Si(111) with a monolayer of H (one on each outermost Si atom), etch step (*Si)GeBr3 + HCl(g) → *SiH + GeBr3Cl(g) (HCl breaking the last Ge-Si back bond), in-plane cell area of 1.15 nm² / HSE06-D3(BJ)//r²SCAN+rVV10 with a ωB97M-V cluster correction (remark: r2SCAN+rVV10 missed its lab check on barriers) / activation energy from the adsorbed state 2.85 eV / ETS (relative to separated reactants) 2.61 eV / ΔE‡_rev (adsorbed products → TS) 2.55 eV / effective barrier (largest energy rise from an earlier to a later state along the pathway, including desorption) 2.85 eV
single hydrogen atom at an oxygen vacancy site in amorphous In-Ga-Zn oxide, cation ratio In:Ga:Zn = 2:1:2, charge 0, with H bonded to Zn at 1.64 Å, Ga at 1.66 Å, In at 2.23 Å, and 2.33 Å from the nearest O / r2SCAN meta-GGA (remark: a learned potential made the glass) / Bader charge of the hydrogen atom -0.48 e
CH3C(ads) → CH3(ads) + C(ads) on mixed-terminated (Al/Rh) RhAl(110) / optB88-vdW//rev-vdW-DF2 (remark: not checked against measurements) / reaction energy for separately adsorbed reactants and products 1.15 eV
the gas-phase dissociation In(C5Me5)Me⁻ (rearranged) → InMe⁻ + C5Me5 / ωB97M-V//ωB97X-D3(BJ) (remark: not checked against measurements; a structure keeps a stray imaginary mode) / E_diss at 0 K 2.49 eV
α-cristobalite SiO2(101) surface with 4.9 single silanol groups per nm², band of the antisymmetric N-C stretch of CH3 bonded to N (mixed with the rock of CH3 bonded to N; skeletal bend at Si bonded to C, two N and O; the lower in wavenumber of 2 such; one mode per cell) at the reacting site after the step O-H* + SiMe2(NMe2)2 → O-SiMe(NMe2)2* + CH4, simulation cell of 1.6 nm² / DFT (PBEsol) (remark: not checked against measurements; the product may have lower forms; rough, from few k-points) / infrared intensity per cell, sum of the two in-plane polarizations 38 km/mol
C (Fd-3m), fully relaxed (001)[110] shear deformation / DFT (PBEsol) / Cauchy shear stress at 1.4% shear strain 8.05 GPa / Cauchy shear stress at 3.5% shear strain 20.0 GPa / Cauchy shear stress at 7% shear strain 39.4 GPa / Cauchy shear stress at 10.5% shear strain 57.7 GPa / Cauchy shear stress at 14% shear strain 74.0 GPa / Cauchy shear stress at 17.5% shear strain 87.7 GPa
Heusler LiAg2In / DFT (PBEsol) / lattice parameter a 6.506 Å; vs measured: a = 6.57 Å (diffraction)
SH⁻ + WCl5 fragmentation channel in DEA to gaseous WCl5(SH) / B2GP-PLYP-D3(BJ)//ωB97X-D3(BJ) (remark: not checked against measurements) / 0 K thermochemical threshold energy -0.51 eV
amorphous In-Zn oxide (In:Zn = 1:1), O atom (bonded to 2 In and 2 Zn at 1.94 to 2.34 Å), defect-free, quenched sample 3 / LAK on r²SCAN geometries (remark: such values missed their lab check; a learned potential made the glass) / ¹⁷O QCC (C_Q) -1.61 MHz
a-InGaZnO4 with 6.9 OH/nm², reaction O-Si(OEt)3* + H2O → O-Si(OH)(OEt)2* + EtOH (co-reactant's ligand exchange; following O-H* + Si(OEt)4 → O-Si(OEt)3* + EtOH; the grafted Si is bonded to one O of the surface), surface supercell of 1.16 nm² / r²SCAN+rVV10 (remark: this method missed its lab check on barriers; one patch of a glass that a learned potential made; the barrier may be largely the molecule's release from another site) / activation energy from the adsorbed state 1.38 eV / TS energy vs. separated reactants 0.36 eV / ΔE‡_rev (adsorbed products) 0.92 eV
SiF3 on Si/Ti-terminated Ti5Si3(0001) / rev-vdW-DF2 (remark: the program warned about an electronic state) / net charge of the adsorbed species by Bader analysis -0.84 e / ΔΦ (after minus before adsorption) at one adsorbate per 1.44 nm² 0.32 eV / maximum harmonic vibrational wavenumber of the adsorbate 847 1/cm
a-HfO2 (6.7 OH/nm²), reaction O-[C3H9Si]* + Hf(NMe2)4 → O-Hf(NMe2)3* + [C3H9Si]NMe2 (Hf(NMe2)4 = tetrakis(dimethylamido)hafnium) at a full inhibitor layer of chlorotrimethylsilane (bound by SiMe3Cl + H* → SiC3H9* + HCl; 2.5 per nm²), less one molecule per cell,, supercell area of 1.19 nm² / r²SCAN+rVV10 (remark: not checked against measurements; from a constrained structure, not a true saddle; one patch of a glass that a learned potential made; other bonds change too) / apparent activation energy relative to the separated reactants -0.21 eV / activation barrier from the adsorbed state 0.86 eV